Calculated properties

MgZn4O5 (C2/m), (100) surface, 17.4 Å film
functional: HSEsol
theoretical lowest direct bandgap: 1.176 eV
measured: Zn0.8Mg0.2O (alloy, Fm-3m): smallest direct gap 4.73 eV (film, abstract says band gap)

tetragonal scheelite BiVO4, (001) facet, 8.7 Å thin film
functional: r2SCAN
electron affinity χ: 5.28 eV

ordered In0.5Al0.5Sb (P-4m2, tetragonal), neutral indium on the aluminum site (In_{Al}), 32-atom supercell, elemental reference states
functional: LDA
remark: doubtful: it includes the strain energy of another functional's geometry
E_form: 0.07 eV

Zr2S2SeTe, sheet
functional: PBE
vacuum work function: 4.97 eV